Computed values

At the GGA-PBE level, LaBiSe3 [Pnma] shows an atomic volume of 28.9 Å³ per atom.
According to GGA-PBE, CsCl-type potassium iodide has an atomic volume of 40.9 Å³ per atom. Experimentally, KI (Fm-3m) has a volume of 43.78 Å³/atom (diffraction).